* BSeF [Amm2, No. 38], on the lattice of BSF: HSE06+D3 calculated smallest direct gap 3.339 eV
* LiMgBi [P63mc]: PET-OMAD-S+D3(BJ) (machine-learned potential) (remark: without LO-TO splitting) highest zone-center phonon frequency 261 cm⁻¹
* TiMoCN [P-6, No. 174], on the lattice of ZrMoCN: r2SCAN+SOC density of states within about 0.4 eV of the Fermi level 0.450 states/eV per atom
* RbK₃S₂ [P-4m2, No. 115], on the lattice of CsK3S2: r2SCAN calculated band gap 2.45 eV
* NiAs-type magnesium telluride [P6₃/mmc, No. 194]: DSH calculated band gap 1.68 eV [observed: MgTe (phase not stated): band gap 3.5 eV (approximate value)]
* cubic perovskite caesium cadmium chloride, +1.5% biaxial strain in the (001) plane: HSE06@PBE calculated smallest direct gap 3.519 eV [observed: unstrained CsCdCl3 (P63/mmc): optical gap 4.75 eV (optical absorption)]
* Ca₂MgTe₃ [Cmcm, No. 63]: PBEsol formation energy -1.25 eV per atom
* Au₂HgGeS₂Se₂ [C2, No. 5]: PBEsol bulk modulus 18 GPa
* SrCa2As2 [P-3m1]: PBEsol formation energy -1.18 eV per atom
* MgZnHgO₃ [P2/m, No. 10], -2% uniaxial strain along [001]: PBEsol (remark: doubtful) mean electronic relative permittivity 6.244, long-wavelength refractive index (mean over directions) 2.499
* CsMg₂GaSe₄ [I-42m, No. 121]: PBEsol mean electron effective mass 0.16 electron masses
* InAlB2P4 [Pmm2], at 2.5 GPa: PBEsol volume 16.2 Å³ per atom
* Cu2PtNiAl2 [P4mm]: HSE06 (remark: without LO-TO splitting) highest zone-center phonon frequency 318 cm⁻¹
* PtAg₃ [P6₃/mmc, No. 194]: PBEsol+SOC density of states within about 0.2 eV of the Fermi level 0.325 states/eV per atom
* RuWO₄ [I4₁md, No. 109]: RPA@r2SCAN (remark: doubtful: the cell and its end members may not have kept one structure) energy of mixing from RuO2 and WO2 in the P42/mnm structure -185.1 meV/atom
* InGa₃As₃N [Pm, No. 6], +2.4% uniaxial strain along [001]: r2SCAN+D3(BJ)-ATM energy relative to the unstrained cell 4.682 meV/atom, uniaxial stress, positive in tension 3.053 GPa
* NaHS [I4/m], -1.2% biaxial strain in the (001) plane: HSE06 calculated smallest direct gap 3.939 eV
* YAu [Cmcm, No. 63]: PBEsol density of states within about 0.2 eV of the Fermi level 0.706 states/eV per atom, mean Fermi velocity 3.787 10⁵ m/s
* HfVSe₃Te [P3m1, No. 156]: r2SCAN+D3(BJ) density of states within about 0.2 eV of the Fermi level 0.445 states/eV per atom, spin polarisation near the Fermi level 71.32 %, largest spin moment on one atom 1.547 μB
* In4LiI5 [R-3m], on the lattice of Ag4LiI5: PET-OMat-S (machine-learned potential) (remark: without LO-TO splitting) highest zone-center phonon frequency 267 cm⁻¹
* BaLaCu₂Sn₂ [P-3m1, No. 164]: MACE-MPA-0 (machine-learned potential) (remark: without LO-TO splitting) highest zone-center phonon frequency 153 cm⁻¹
* Mg2SnO4 [Cmc21]: DD-PBE0+SOC calculated smallest direct gap 5.503 eV
* WMoSiGe₃ [Cm, No. 8], +1% uniaxial strain along [100], other dimensions held: PBEsol lowest optical phonon at the zone centre (negative if imaginary) 122.7 cm⁻¹
* Al₂SSe₂ [C2/m, No. 12]: PET-OMAD-S+D3(BJ) (machine-learned potential) (remark: without LO-TO splitting) highest zone-center phonon frequency 464 cm⁻¹
* SiGe9 [Cm]: r2SCAN+rVV10 volume 22.3 Å³ per atom
* BaNi₃ [R-3m, No. 166]: PBEsol elastic constant C13 21.00 GPa, elastic constant C33 131.2 GPa, elastic constant C44 10.30 GPa, Poisson's ratio (Hill average) 0.314
* Cs₂YScS₄ [P-3m1, No. 164]: HSE06 calculated smallest direct gap 3.595 eV
* GeSe2 [P-3m1]: HSE06 (remark: doubtful: it relaxed to a cell whose proportions differ from the given one's by over 8%) highest zone-centre vibration of the computed cell 311.8 cm⁻¹
* BaYAgS₃ [Cmcm, No. 63]: LDA formation energy -1.81 eV per atom
* B₂PSb [R3m, No. 160], +1% uniaxial strain along [0001]: PET-OMat-S+D3(BJ) (machine-learned potential) mean lattice thermal conductivity at 300 K 106.0 W/(m K), lattice thermal conductivity across the c axis at 300 K 137.6 W/(m K), mean lattice thermal conductivity at 300 K with a single isotope of each element 123.5 W/(m K)
* Cs4TlICl4 [I4/m]: PBEsol bulk modulus 14 GPa
* PtTe [Cmcm]: PBEsol resistivity at 300 K 11.6 μΩ cm